DFT results

GGA-PBEsol gives AgCu2Sb (P-6m2) a lowest optical phonon at the zone centre (negative if imaginary) of 87.15 cm⁻¹.
GGA-PBEsol gives rock-salt SrTe (Fm-3m) ((110) in-plane biaxial strain of +2.4%) a hole mass (harmonic mean over directions) of 0.331 m_e, a shear modulus (Hill average) of 20.45 GPa, a Young's modulus (Hill average) of 50.31 GPa, an energy relative to the unstrained cell of 8.494 meV/atom and a mean in-plane stress, positive in tension of 1.542 GPa.
DFT-LDA gives KBrF4 (I4/mcm) a volume of 15.9 Å³ per atom. When KBrF4 (I4/mcm) is measured, the volume is 17.61 Å³/atom (diffraction).
DFT-LDA gives Ti2HfCN2 (P3m1) a density of states within about 0.2 eV of the Fermi level of 0.356 states/eV per atom.
GGA-PBEsol predicts that 3R-LaCuO2 (pressurized to 4 GPa) has a lowest optical phonon at the zone centre (negative if imaginary) of 114.7 cm⁻¹.
PET-OMAD-S (machine-learned potential) predicts that YScIn2N4 (R-3m) has a bulk modulus of 176 GPa.
GGA-PBEsol predicts that HgMgSe2 (R3m) has a shear modulus (Hill average) of 14.29 GPa, a Young's modulus (Hill average) of 39.06 GPa, an elastic constant C11 of 75.43 GPa, an elastic constant C12 of 41.20 GPa and an elastic constant C13 of 33.88 GPa.
PET-OMAD-S (machine-learned potential) gives SnSiO4 (I41/amd) (remark: without LO-TO splitting) a highest zone-center phonon frequency of 977 cm⁻¹.
GGA-PBEsol predicts that AlBN2 (R3m) has an elastic constant C33 of 673.4 GPa, an elastic constant C44 of 120.2 GPa, a Poisson's ratio (Hill average) of 0.264, a Vickers hardness (empirical estimate) of 21.37 GPa, a longitudinal speed of sound in a polycrystal of 11.51 km/s and a transverse speed of sound in a polycrystal of 6.517 km/s.
MS2 predicts that LiScS2 (R-3m) (at 8 GPa) has a calculated band gap of 1.53 eV.
WC gives Pt2In3 (P-3m1) a density of states within about 0.2 eV of the Fermi level of 0.244 states/eV per atom.
DFT-LDA gives body-centered cubic K (+1% axial strain in the [110] direction) a density of states within about 0.2 eV of the Fermi level of 0.663 states/eV per atom, a mean Fermi velocity of 8.676 10⁵ m/s, a Drude plasma energy (mean over directions) of 4.698 eV, a resistivity times mean free path, ρλ (mean over directions) of 19.18 10⁻¹⁶ Ω m², an energy relative to the unstrained cell of 0.079 meV/atom and a uniaxial stress, positive in tension of 0.062 GPa. Experimentally, unstrained K (bcc, Im-3m) has a plasma energy of 3.72 eV (optical).
r²SCAN gives K2PtBr4 (P4/mmm) ((001) in-plane biaxial strain of -1%) a lattice constant a of 7.333 Å, a lattice constant c of 4.362 Å, a density of 4.198 g/cm³, a mean distance to the nearest neighbour of 2.720 Å, a shortest distance from K to its first shell of neighbours of 3.391 Å and a longest distance from K to its first shell of neighbours of 3.391 Å. Measurements on unstrained K2PtBr4 (P4/mmm) find a = 7.35, c = 4.326 Å (cell quoted from ICSD 6063).
GGA-PBEsol predicts that rock-salt PbSe ((001) in-plane biaxial strain of +2.25%) (remark: without LO-TO splitting) has a highest zone-center phonon frequency of 55 cm⁻¹. Measurements on unstrained PbSe (Fm-3m) find a zone-centre TO phonon of 43.6 cm⁻¹ (far-infrared reflection).
PET-OMat-S (machine-learned potential) gives BAl2PAs2 (P3m1) (remark: doubtful) a mean lattice thermal conductivity at 300 K of 37.24 W/(m K), a lattice thermal conductivity across the c axis at 300 K of 41.35 W/(m K), a lattice thermal conductivity along the c axis at 300 K of 29.03 W/(m K) and a mean lattice thermal conductivity at 300 K with a single isotope of each element of 37.46 W/(m K).
DFT-LDA predicts that rutile SnO2 ((001) in-plane biaxial strain of -4.5%) has a volume of 11.1 Å³ per atom. In the lab, unstrained SnO2 (P42/mnm) shows a volume of 11.91 Å³/atom (diffraction).
r²SCAN gives RuAl (Pm-3m) (on the lattice of RuSi) an electron-phonon coupling constant λ of 0.352 and an electrons' mean free path at 300 K of 10.69 nm.
GGA-PBEsol predicts that Al3PSb2 (I-4m2) has a lowest optical phonon at the zone centre (negative if imaginary) of 58.01 cm⁻¹, a mean lattice thermal conductivity at 300 K of 22.72 W/(m K), a lattice thermal conductivity across the c axis at 300 K of 25.80 W/(m K) and a mean lattice thermal conductivity at 300 K with a single isotope of each element of 23.05 W/(m K).
r2SCAN+D3(BJ) gives wurtzite BP (P63mc) a lowest optical phonon at the zone centre (negative if imaginary) of 224.1 cm⁻¹.
GGA-PBEsol gives AgCuS (Cmcm) a bulk modulus of 53 GPa.
revPBE predicts that Ta2AlB6 (R-3m) has a calculated band gap of 0.00 eV.
GGA-PBEsol gives PtTe (P-6m2) (lattice fixed to that of ZrTe) a mean distance to the nearest neighbour of 2.893 Å and a mean distance from the Pt site to its 6 nearest neighbours of 2.893 Å.
GGA-PBEsol predicts that TaWNbRu (F-43m) has an elastic constant C44 of 103.5 GPa, a Drude plasma energy (mean over directions) of 3.717 eV, a resistivity times mean free path, ρλ (mean over directions) of 16.78 10⁻¹⁶ Ω m², a Poisson's ratio (Hill average) of 0.302, a longitudinal speed of sound in a polycrystal of 5.379 km/s and a transverse speed of sound in a polycrystal of 2.866 km/s.
GGA-PBEsol predicts that Li2O (Fm-3m) (-2% biaxial strain in the (001) plane) has a volume of 7.7 Å³ per atom. Measurements on unstrained Li2O (Fm-3m) find a volume of 8.26 Å³/atom (diffraction).